First-principles data

crystal & symmetry & theory & result & observed \\
\hline
MgAu$_5$As & P4/mmm, tetragonal & r²SCAN & imaginary dielectric function ε$_2$ (interband only) at 3 eV 8.1; imaginary dielectric function ε$_2$ (interband only) at 5 eV 4.8 & - \\
SrTm$_2$O$_4$ & Pnma, orthorhombic & r²SCAN & V/N 14.0 A^3/atom & volume 14.26 Å³/atom (diffraction) \\